First-principles data

crystal  symmetry  case  theory  remark  result  lab value
AgBTe2  I-42d  -  HSE06+D3  -  static ε$_r$ 10.1  -
monoclinic Au$_3$InO$_6$  C2/m  temperature: 900, bands: hse06, doping: 19  Boltzmann transport at a constant relaxation time (r2SCAN's bands fitted to HSE06's, with spin-orbit coupling)  -  p-type Seebeck coefficient S (10¹⁹ cm⁻³, 900 K, CRTA) 625 μV K⁻¹; hole conductivity effective mass at 900 K and a carrier concentration of 10¹⁹ cm⁻³ 3.16 mₑ; p-type complexity factor N$_v$*K* at 900 K and p = 10¹⁹ cm⁻³ 1.6; maximum p-type power factor at 900 K (τ = 10 fs) 47.6 μW/(cm K²); maximum p-type power factor along the best axis at 900 K (τ = 10 fs) 102.5 μW/(cm K²); best-to-worst-axis S²σ ratio at 900 K, at the hole concentration that maximizes the best-axis S²σ 9.7  -
orthorhombic Hf$_2$Al$_3$  Fdd2  (010)-oriented surface  r2SCAN  -  surface energy 2.14 J/m^2  -
rhombohedral CaScHf$_2$Ni$_2$CuSn$_2$Sb$_2$  R3m  -  r2SCAN  -  net magnetic moment μ 0.00 μ_B/atom  -
monoclinic ZnMoF$_5$  C2/c  -  r2SCAN+U  -  density ρ 4.44 g/cc; decomposition energy ΔE$_d$ (compound minus competing phases) 64 meV per atom  -
rhombohedral AgTaO$_3$  R$\bar{3}$c  -  HSE06  -  theoretical bandgap 3.39 eV  -
tetragonal TaWSi$_4$  P4/mmm  -  r2SCANh  -  average volume per atom 13.8 Å³/atom  -
CaNi2Si2  I4/mmm  -  r2SCAN+rVV10  -  G 64 GPa; modulus of elasticity 163 GPa  -
Pd2Au3  C2/m  -  r2SCAN  -  average volume per atom 16.4 Å³/atom  -
TlLaSn3Se5  R3m  gap: HSE06, wavelength: 450, period: 123, width: 37, height: 185  Meep, on r2SCAN with the gap of HSE06  -  extinction ratio of the wire grid at 450 nm 45.3 dB; wire-grid transmittance T at λ = 450 nm 56 %  -
TlGaO2  P212121  -  r2SCAN+rVV10  -  theoretical minimum direct energy gap 3.19 eV  -
monoclinic LaSmTa$_2$O$_8$  P2$_1$  -  r2SCAN  with a line 94% as strong at 367 cm⁻¹  phonon frequency ω of the strongest Raman-active mode with 120 < ω < 400 cm⁻¹ 258 1/cm  -
trigonal Fe$_5$Ge$_6$Te$_6$  P$\bar{3}$m1  -  r2SCAN  -  E$_f$ -0.02 eV atom⁻¹  -
GaCrF6  P312  -  r2SCAN+U  -  E$_f$ -2.96 eV atom⁻¹  -
Rb2UWSb2O12  Pmc21  temperature: 300  Boltzmann equation in r2SCAN  -  r2SCAN direction-averaged lattice thermal conductivity κ$_L$ at 300 K 1.1 W/m·K; 300 K lattice thermal conductivity (LTC) in the lowest-κ direction from r2SCAN Boltzmann transport calculations 1.02 W/m·K; anisotropy factor κ$_{lat}$(max)/κ$_{lat}$(min) at T = 300 K from the BTE with the r2SCAN meta-GGA 1.18; mean relative phonon linewidth at 300 K (r2SCAN) 3.9 %; ratio of coherence conductivity κ$_c$ to total lattice thermal conductivity κ$_L$ at 300 K (BTE with the r2SCAN functional) 42.00 %  -
cubic TlTe$_3$  Im$\bar{3}$m  -  r2SCAN+rVV10  -  density ρ 7.64 g/cc; decomposition energy ΔE$_d$ (compound minus competing phases) 60 meV per atom; atomization energy per atom 2.55 eV atom⁻¹; density of states at the Fermi energy 0.61 per eV per atom  -
tetragonal (As$_2$)(As$_4$S$_4$)  P$\bar{4}$m2  -  HSE06+D3  -  theoretical bandgap 2.06 eV  -
tetragonal Li$_{19}$Cu$_2$Zn$_3$Si$_8$  P$\bar{4}$  -  r2SCAN  -  average volume per atom 13.5 Å³/atom  -
zinc-blende AlN  -  -  HSE06  -  average volume per atom 10.4 Å³/atom  AlN (P63mc): volume 10.43 Å³/atom (diffraction)
tetragonal Cu$_2$CdSiS$_4$  I$\bar{4}$2m  temperature: 600, bands: hse06, carriers: holes, doping: 21  phonons at Γ and the response to a field (r2SCAN)  -  static dielectric constant used in AMSET 9.5; effective energy of the polar optical phonons 29 meV  -
monoclinic Li$_5$Zn$_2$Ni$_3$In$_5$O$_{15}$  C2  -  harmonic phonons (r2SCAN, with PBEsol+U's Born charges)  -  r2SCAN-calculated lowest optical vibrational frequency at Γ (minus sign for imaginary modes) 77 1/cm; highest q = 0 phonon frequency from the analytic part of the r2SCAN dynamical matrix 624 1/cm; softest cell-doubling zone-boundary phonon in r2SCAN (imaginary frequencies given as negative) 42 1/cm; wavenumber of the largest imaginary mode at the r²SCAN level (written as negative, 0 if absent) 0 1/cm; maximum phonon energy ħω_max (r²SCAN) 645 1/cm; mean vibrational frequency from the r²SCAN functional 309 1/cm  -
Sr2OCl2  Ibam  -  r2SCAN  -  average volume per atom 24.9 Å³/atom  -
trigonal HfTa$_5$C$_3$  P31m  -  r2SCAN, intrinsic part, bands filled at 300 K  -  spin Hall conductivity (r2SCAN) -795 ħ/e S/cm; σ$_{SH}$ (r2SCAN, spin ∥ spin current) 170 ħ/e S/cm  -
tetragonal Fe$_2$WO$_6$  P4$_2$/mnm  (211)-oriented surface  r2SCAN+U  -  surface energy 0.95 J/m^2  -
LiBiTe2  Fdd2  (111) surface  r2SCAN+rVV10  -  surface energy 0.37 J/m^2  -
rhombohedral PbGeSe$_2$  R3m  -  r2SCAN+rVV10  -  average volume per atom 25.6 Å³/atom  -
rhombohedral BeGaAsTe  R3m  -  r2SCAN  -  average volume per atom 22.7 Å³/atom  -
Au2TlSb  Pmc21  -  r2SCAN  -  average volume per atom 27.0 Å³/atom  -
tetragonal NaCoPtO$_4$  P4$_1$22  (110)-oriented surface, ISPIN = 1  r2SCAN  -  surface energy 1.39 J/m^2  -
monoclinic WO$_3$  P2$_1$/c  temperature: 300  r2SCAN+U  -  r²SCAN+U Boltzmann transport lattice thermal conductivity κ$_{lat}$ along [001] at 300 K 6.03 W/m·K  -
rhombohedral Cu$_3$ZnGa$_3$  R$\bar{3}$m  -  r2SCAN  -  v$_F$ (rms) 9.76 10⁵ m/s; ω$_p$ (E ∥ a) 6.72 eV; unscreened plasma frequency along b 6.72 eV; plasma frequency along the c axis 5.86 eV  -
monoclinic HgV$_2$O$_6$  C2/m  -  r2SCAN  -  density ρ 5.53 g/cc; decomposition energy ΔE$_d$ (compound minus competing phases) -14 meV per atom; atomization energy per atom 5.04 eV atom⁻¹  -